Calculated properties

InBNP (space group No. 156), ε_biax = -2.4% in the (0001) plane | GGA-PBE | volume per atom 13.5 A^3/atom
VFeC (space group No. 156) | SevenNet-0 (machine-learned potential) | volume per atom 10.3 A^3/atom
PrOCl (space group No. 129) | GGA-PBEsol | volume per atom 17.8 A^3/atom [experimental value: volume 18.63 Å³/atom (diffraction)]
ordered NaTa0.5Nb0.5O3 (space group No. 38), uniaxial [010] strain of +0.8% | MACE-MPA-0 (machine-learned potential) | volume per atom 12.9 A^3/atom
rocksalt CdSe | PET-OMat-S (machine-learned potential) | volume per atom 23.7 A^3/atom [experimental value: CdSe (P63mc): volume 28.05 Å³/atom (diffraction)]
B1 NaF | DFT-LDA | volume per atom 11.5 A^3/atom [experimental value: volume 12.49 Å³/atom (341 K, diffraction)]
InBSb2 (space group No. 115), uniaxial [001] strain of +1.5% | PET-OMat-S (machine-learned potential) | volume per atom 26.5 A^3/atom
ordered Mg0.5Zn0.5 (space group No. 221), under 5 GPa pressure | GGA-PBEsol | volume per atom 16.0 A^3/atom